Calculated properties

compound; space group; functional; remark; result; experimental value
BaBi2Se4; #166; rVV10; -; calculated bandgap 0.41 eV; -
Cu2MgSiSe2Te2; Fmm2; DFT (r2SCAN); without LO-TO splitting; maximum zone-center phonon frequency (no LO-TO splitting) 377 cm⁻¹; -
ScPt6In; #123; hybrid DFT (HSE06); -; formation energy from the elements -0.89 eV/atom; -
Mg2Sc2Zr; I4/mmm; DFT (PBEsol); -; "C33 77.35 GPa; C44 56.92 GPa; polarization-averaged intraband plasma energy 3.464 eV; bare in-plane plasma frequency ωp,ab 3.929 eV; intraband plasma energy for polarisation parallel to the c axis 2.264 eV; direction-averaged ρλ 15.18 10⁻¹⁶ Ω m²"; -
ThGeSe; I4/mmm; DFT (r2SCAN); -; "lattice parameter along the a axis 4.061 Å; c-axis length 17.64 Å; density 8.760 g/cm3; average nearest-neighbor distance 2.981 Å; mean Ge–neighbor distance (8 nearest neighbors) 2.983 Å"; ThGeSe (P4/nmm): density 8.91 g/cm³ (from X-ray cell)
MnIrCoGe; #216; r²SCAN-L; -; formation energy from the elements -0.28 eV/atom; -
Al3AsSb2; #156; TPSS; -; calculated bandgap 0.60 eV; -
delafossite CuAlO2; #166; hybrid DFT (HSE06); -; V/N 10.0 Å³ per atom; volume 10.04 Å³/atom (diffraction)